| Compound | Symmetry | System | Functional | Remark | Result | expt. |
|---|---|---|---|---|---|---|
| Ga₂InNAs₂ | Cm | - | r2SCAN | - | volume 20 Å³/atom | - |
| B1 InP | - | (110) biaxial strain, ε∥ = +1%, ε⊥ = 0 | HSE06 | without LO-TO splitting | top optical phonon 144 cm-1 | unstrained InP (zinc blende (B3), F-43m): highest zone-centre phonon = 306.9 cm⁻¹ (confocal micro-Raman) |
| Zr5MoN6 | P-3m1 | - | PBEsol | - | volume 11 Å³/atom | - |
| SrMgNI | P-6m2 | - | r2SCAN | - | volume 22 Å³/atom | - |
| Ta₄GeSi | I422 | at the lattice parameters of Hf₄GeSi | r2SCAN | - | density of states within about 0.2 eV of the Fermi level 0.558 states/eV per atom; Drude plasma energy (mean over directions) 3.468 eV; Drude plasma energy (in the basal plane) 2.977 eV; Drude plasma energy (along c) 4.283 eV; resistivity times mean free path, ρλ (mean over directions) 18.06 10⁻¹⁶ Ω m²; resistivity times mean free path, ρλ (in the basal plane) 22.64 10⁻¹⁶ Ω m² | - |
| Ba₃SeO₆ | R3̄ | - | r²SCAN+rVV10 | - | mean electron mass 0.60 m_e | - |
| InGaP2 | P3m1 | - | PBEsol | - | lowest optical phonon at the zone centre (negative if imaginary) 59.81 cm⁻¹; mean lattice thermal conductivity at 300 K 42.48 W/(m K); lattice thermal conductivity across the c axis at 300 K 43.82 W/(m K); lattice thermal conductivity along the c axis at 300 K 39.78 W/(m K); mean lattice thermal conductivity at 300 K with a single isotope of each element 43.66 W/(m K) | - |
| BaYSe₂F | P4/mmm | - | HSE06 | - | theoretical band gap 2.4 eV | - |
| AgAlSiSe₄ | I4̄ | +2% [001] uniaxial strain | MS-B86bl | - | energy relative to the unstrained cell 0.862 meV/atom; uniaxial stress, positive in tension 0.579 GPa | - |
| MgB₂Se₄ | I4/m | - | LDA | - | energy of formation -0.4 eV/atom | - |
| ZrNb2C2 | Immm | - | PBEsol | - | density of states within about 0.2 eV of the Fermi level 0.317 states/eV per atom; shear modulus (Hill average) 135.5 GPa; Young's modulus (Hill average) 334.3 GPa; Poisson's ratio (Hill average) 0.233; longitudinal speed of sound in a polycrystal 7.340 km/s; transverse speed of sound in a polycrystal 4.330 km/s | - |
| HPbSeCl | C2/m | - | HSE06 | - | theoretical smallest direct gap 2.531 eV | - |
| CsLaS₂ | R3m | - | r²SCAN+D3(BJ)-ATM | - | mean electronic relative permittivity 4.399; long-wavelength refractive index (mean over directions) 2.097; birefringence (extraordinary less ordinary index) -0.142 | - |
| Ge₂C | I4̄m2 | - | r2SCAN | - | volume 15 Å³/atom | - |
| scheelite-type ScVO₄ | - | -1.5% (001) biaxial strain | PBEsol | - | energy relative to the unstrained cell 5.162 meV/atom; mean in-plane stress, positive in tension -5.474 GPa | - |
| YGaF₆ | Fm3̄m | - | PBEsol | without LO-TO splitting | top optical phonon 639 cm-1 | - |
| Ti₆W₃NiPd₂ | Immm | - | r2SCAN | - | density 10.13 g/cm³; mean distance to the nearest neighbour 2.675 Å; lattice constant a 4.410 Å; lattice constant b 6.240 Å; lattice constant c 13.22 Å; mean distance from Ni to its 8 nearest neighbours 2.670 Å | - |
| HgMg₃Se₃Te | P3m1 | -1.2% (112̄0) biaxial strain | PBEsol+D3 | - | energy relative to the unstrained cell 1.582 meV/atom; mean in-plane stress, positive in tension -0.595 GPa | - |
| Sc₂Ge₂Se₇ | C2/m | - | PBEsol | - | volume 26 Å³/atom | - |
| BaY₂Se₃ | P3̄m1 | - | HSE06 | - | theoretical band gap 0.0 eV | - |
| double perovskite Ba₂ScNbO₆ | - | - | r2SCAN | - | lattice constant a 8.245 Å; density 6.027 g/cm³; mean distance to the nearest neighbour 2.195 Å; shortest distance from Sc to its first shell of neighbours 2.122 Å; longest distance from Sc to its first shell of neighbours 2.122 Å | a = 8.234 Å (X-ray powder diffraction) |
| Ni4Au | C2/m | on the lattice of Pt4Au | HSE06 | - | net moment 0.8 μB/atom | - |
| Zr2AgIn | P4/mmm | - | PBEsol | - | density of states within about 0.2 eV of the Fermi level 0.775 states/eV per atom; mean Fermi velocity 3.686 10⁵ m/s; shear modulus (Hill average) 46.49 GPa; Young's modulus (Hill average) 122.4 GPa; elastic constant C11 149.7 GPa; elastic constant C12 80.98 GPa | - |
| CsAuS2 | P4/mbm | - | BEEF-vdW | - | energy of formation -0.6 eV/atom | - |
| Li₂GaRhO₄ | P2/m | - | HSE06 | - | lowest optical phonon at the zone centre (negative if imaginary) 158.6 cm⁻¹ | - |
| Sc₃Zr | Cmmm | - | PBEsol | - | theoretical band gap 0.0 eV | - |
| WMoRu2 | P4/mmm | - | SCAN | - | density of states within about 0.2 eV of the Fermi level 0.931 states/eV per atom; mean Fermi velocity 5.600 10⁵ m/s | - |
| BeGaAlSe4 | I-4 | - | r²SCAN+D3(BJ) | - | volume 22 Å³/atom | - |
| V₂CN | P6̄m2 | - | PET-OMat-S (machine-learned potential) | without LO-TO splitting | top optical phonon 692 cm-1 | - |
| TiRuAl | Cmcm | - | HSE06 | - | density of states within about 0.2 eV of the Fermi level 0.419 states/eV per atom | - |
| Zr₂NiAl₈ | P4/mmm | - | HSE06 | - | energy of formation -0.5 eV/atom | - |
| ZnCdP4 | Pc | - | r2SCAN | - | static permittivity 10 | - |